Calculated properties

We ran BEEF-vdW on Ge3Si6C [Cm] (uniaxial strain ε = +3% along [001]) and found that its volume is 19.7 Å³/atom.
We ran PBEsol on Ca2YLuCo4Ge4 [C2/m] (remark: doubtful: the cell and its end members may not have kept one structure) and found that its energy of mixing from CaYCo2Ge2 and CaLuCo2Ge2 in the P-3m1 structure is 5.273 meV/atom.
When PbO [P63mc] is calculated with rVV10, the lowest optical phonon at the zone centre (negative if imaginary) is 18.87 cm⁻¹.
When Bi2ScNaO6 [R3] is calculated with PBEsol (remark: doubtful), the mean electronic relative permittivity is 6.863 and the long-wavelength refractive index (mean over directions) is 2.620.
When W4Si3Ge5 [Imm2] is calculated with r²SCAN, the longest distance from Ge to its first shell of neighbours is 2.751 Å.
We ran HSE06 on HfZr2VN4 [P3m1] and found that its formation energy is -1.48 eV/atom.
When rocksalt magnesium selenide (uniaxial strain ε = -1% along [111]) is calculated with HSE06 (remark: without LO-TO splitting), the highest zone-center phonon frequency is 186 cm-1.
When Al5N2As3 [Imm2] (on the lattice of Ga5N2As3) is calculated with r²SCAN, the density of states within about 0.2 eV of the Fermi level is 0.035 states/eV per atom.
When carbon diselenide [Cmce] (under 4.5 GPa pressure) is calculated with HSE06+D3 (remark: without LO-TO splitting), the highest zone-center phonon frequency is 1331 cm-1.
We ran Stillinger-Weber (force field) on cadmium(II) selenide [P3_121] (remark: doubtful) and found that its volume is 26.7 Å³/atom. When CdSe (P63mc) is measured, the volume is 28.05 Å³/atom (diffraction).
When PbAg2Br4 [C2/m] ((010) plane strained biaxially by +1.5%) is calculated with r²SCAN (remark: doubtful: it relaxed to a cell whose proportions differ from the given one's by over 8%; without LO-TO splitting), the highest zone-center phonon frequency is 152 cm-1.
We ran PET-OMAD-S (machine-learned potential) on Al4HgIn3Zn4 [I4mm] and found that its transverse speed of sound in a polycrystal is 1.726 km/s and its elastic Debye temperature is 217.2 K.
When Al4Sb3Se [Pmm2] is calculated with PBEsol (remark: without LO-TO splitting), the highest zone-center phonon frequency is 301 cm-1.
When ordered PbSi0.5Ge1.5 [Cm] (under 2 GPa pressure) is calculated with PBEsol, the lowest optical phonon at the zone centre (negative if imaginary) is 33.71 cm⁻¹.
When SeICl [P1] is calculated with evGW0@r2SCAN, the computed band gap is 2.51 eV.
We ran MACE-MPA-0 (machine-learned potential) on CdPtW [P4/nmm] and found that its shear modulus (Hill average) is 29.96 GPa, its Young's modulus (Hill average) is 83.91 GPa, its elastic constant C11 is 273.5 GPa, its elastic constant C12 is 111.4 GPa, its elastic constant C13 is 92.92 GPa and its elastic constant C33 is 168.6 GPa.
When Ni2Nb [Cmcm] ((001) plane strained biaxially by -0.8%) is calculated with PBEsol, the lowest optical phonon at the zone centre (negative if imaginary) is 57.00 cm⁻¹.
We ran evGW0@r2SCAN on ordered KI0.25Cl0.25Br0.5 [I-4] and found that its computed band gap is 7.15 eV.
We ran HISS on Ga2ZnInBa [F222] and found that its volume is 23.7 Å³/atom.
When LiNaKAsS4 [I-4] is calculated with r²SCAN, the formation energy is -1.02 eV/atom.
We ran HSE06 on CaWO4 [I41/a] (+3% uniaxial strain along [001], other dimensions held) and found that its computed smallest direct gap is 5.848 eV, its energy relative to the unstrained cell is 4.129 meV/atom and its uniaxial stress, positive in tension is 3.223 GPa.
When RuGe2 [I4/mcm] is calculated with HISS, the density of states within about 0.4 eV of the Fermi level is 0.344 states/eV per atom and the highest zone-centre vibration of the computed cell is 301.8 cm⁻¹.
When ZnRh2Ti [Pmmm] is calculated with r²SCAN, the density is 9.499 g/cm³, the mean distance to the nearest neighbour is 2.624 Å, the lattice constant a is 3.071 Å, the lattice constant b is 3.076 Å, the lattice constant c is 5.904 Å and the mean distance from the Ti site to its 12 nearest neighbours is 2.751 Å.
When NiGe [P213] is calculated with MS-PBEl, the volume is 12.7 Å³/atom. Measurements on NiGe (Pnma) find a volume of 13.40 Å³/atom (diffraction).
We ran r²SCAN on ordered Zn0.5Cd0.5P2 [Pc] (applied [010]–[001] shear of +1.5%) (remark: without LO-TO splitting) and found that its highest zone-center phonon frequency is 469 cm-1.
When Rh2BaGeAs [I4mm] ((001) plane strained biaxially by +1.5%) is calculated with MACE-MPA-0 (machine-learned potential) (remark: without LO-TO splitting), the highest zone-center phonon frequency is 221 cm-1.
We ran HLE17 on AsCl2Br [P1] (remark: doubtful) and found that its mean electron effective mass is 1.00 m_e.
We ran BEEF-vdW on Na2Cu2ZrTe4 [C2/m] and found that its formation energy is -0.63 eV/atom.
When LuSb2O4Cl [P4/mmm] ((100) plane strained biaxially by +0.8%) is calculated with PBEsol, the lowest optical phonon at the zone centre (negative if imaginary) is 70.29 cm⁻¹, the mean electronic relative permittivity is 6.221 and the long-wavelength refractive index (mean over directions) is 2.494.
When TiTaCo2Si2 [Amm2] (-1.2% biaxial strain in the (010) plane) is calculated with PBEsol (remark: without LO-TO splitting), the highest zone-center phonon frequency is 431 cm-1.
When Ga2NSb [Pmc2_1] (uniaxial strain ε = -2.4% along [100]) is calculated with PBEsol, the density of states within about 0.2 eV of the Fermi level is 0.259 states/eV per atom, the energy relative to the unstrained cell is 2.886 meV/atom and the uniaxial stress, positive in tension is -1.750 GPa.
When ordered CdS0.4Se0.6 [R3m] ((0001) plane strained biaxially by +0.5%) is calculated with r2SCANh, the computed band gap is 1.60 eV.